DFT results

Crystal, Symmetry, System, Theory, Result, experiment
sulphur, "P3₁21, No. 152", -, PBEsol+D3(BJ)+SOC, calculated minimum direct band gap 2.491 eV, -
ordered Ta₀.₅Nb₀.₅C, "P6̄m2, No. 187", under biaxial strain of +0.75% in the (0001) plane, RPBE, density of electronic states g(E) within roughly 0.2 eV on either side of the Fermi level 0.848 states/eV per atom, -
cubic tricesium hexafluoroaluminate, "Fm3̄m, No. 225", under uniaxial strain of +2% in the [111] direction, DFT-PBEsol, atomic volume 19.6 Å³ per atom, unstrained Cs3AlF6 (Fm-3m): volume 20.26 Å³/atom (diffraction)
Sr2SbPO6, Fm-3m, -, MACE-MPA-0 (machine-learned potential), minimum optical phonon frequency ω_min at the Γ point (imaginary modes negative) -125.3 1/cm, -